{"formula": "lithium hexafluorozirconate", "sg": "P-31m, no. 162", "xc": "r2SCAN+D4", "atomic volume [Å^3/atom]": 11, "expt.": "volume = 11.12 Å³/atom (diffraction)"}
{"formula": "jadarite (NaLiHSiB3O8)", "xc": "rVV10", "atomic volume [Å^3/atom]": 10, "expt.": "volume = 9.90 Å³/atom (298 K, diffraction)"}
{"formula": "tellurium-I", "xc": "rVV10", "atomic volume [Å^3/atom]": 36, "expt.": "volume = 34.00 Å³/atom (diffraction)"}
{"formula": "lanthanum calcium oxyborate", "sg": "Cm, no. 8", "xc": "LDA", "atomic volume [Å^3/atom]": 12, "expt.": "volume = 13.01 Å³/atom (diffraction)"}
{"formula": "BaFeSi4O10", "sg": "P4/ncc", "xc": "HSE06", "atomic volume [Å^3/atom]": 14, "expt.": "volume = 14.19 Å³/atom (diffraction)"}
{"formula": "tetragonal TlInTe2", "sg": "I4/mcm", "xc": "revPBE", "atomic volume [Å^3/atom]": 37, "expt.": "volume = 32.38 Å³/atom (diffraction)"}
{"formula": "rock salt sodium bromide", "xc": "r2SCANh", "atomic volume [Å^3/atom]": 26, "expt.": "volume = 26.65 Å³/atom (305 K, diffraction)"}
{"formula": "kagome Fe3Sn2", "xc": "revPBE", "atomic volume [Å^3/atom]": 17}